tetragonal Ti2Pd9Sb (P4/mmm) / r²SCAN / bulk modulus 182 GPa
KCl (Cmcm), K vacancy / the study of a defect (r2SCAN, against HSE06's band edges, with one trapped carrier's self-interaction removed) / defect's formation energy in mid-gap, under the growth that favours it -0.18 eV
cubic BaSnO3 (Pm-3m) / GGA-PBEsol / bulk modulus 151 GPa; vs experiment: bulk modulus = 176 GPa (cubic perovskite, powder, 300 K, high-pressure synchrotron x-ray diffraction)
hexagonal Ti2Fe3Si (P6_3/mmc) / r²SCAN / density 6.25 g/cm³ / energy above competing phases -46 meV/atom / cohesive energy 5.16 eV/atom / states at Fermi level 0.36 per eV per atom
trigonal Sr9Lu3ScGa2O18 (P-3) / r²SCAN / volume 14.2 Å³/atom
Zr4Si5Se (Cmcm) / r²SCAN / density 5.49 g/cm³ / cohesive energy 5.80 eV/atom / states at Fermi level 0.282 per eV per atom
rhombohedral GdI3 (R-3) / r2SCAN+rVV10 / bulk modulus 12 GPa
rhombohedral Li14Pt5B10C10 (R-3m) / r2SCAN+D4 / volume 9.1 Å³/atom
reedmergnerite (NaSi3BO8) / HSE06 / calculated least direct gap 7.29 eV
orthorhombic Cs2Cd3S4 (Ibam) / r²SCAN / net moment 0.00 μB/atom
tetragonal Pt8Pb (I4/mmm) / r²SCAN / bulk modulus 235 GPa
orthorhombic Be2ZrTiTe2 (Amm2) / r2SCAN+rVV10 / net moment 0.00 μB/atom